Calculated properties

orthorhombic LuFeO3
functional: hybrid DFT (HSE06)
formation energy per atom: -2.72 eV per atom

ScSI [Pmmn]
functional: rVV10
remark: it relaxed far from the starting structure
unit-cell parameter a: 3.935 angstrom
cell length b: 5.105 angstrom
cell parameter along the c axis: 8.868 angstrom

Ni2MnGa [Fm-3m]
functional: DFT (PBEsol)
magnetization M: 0.99 μB per atom
lab value: saturation moment per atom 1.04 μB

Rb2CO3 [P21/c]
functional: DFT (PBEsol)
volume per atom: 18.0 Å³ per atom
lab value: volume 17.97 Å³/atom (diffraction)

rocksalt YN
functional: revPBE+D3
formation energy per atom: -1.84 eV per atom
lab value: formation enthalpy -299.2 kJ/mol (cubic, 298 K)

Li2Pd3B [P4332]
functional: PBE+D3
unit-cell parameter a: 6.717 angstrom
lab value: a = 6.7 Å (polycrystal, electron diffraction)

CsCl-type CsI [Pm-3m]
functional: hybrid DFT (HSE06)
unit-cell parameter a: 4.648 angstrom
lab value: a = 4.57 Å (298 K)

Ga2Sn2S5 [Pna21], on the r2SCAN structure
functional: LC-ωPBE
theoretical bandgap: 6.60 eV
lab value: Ga2Sn2S5 (orthorhombic): band gap 2.02 eV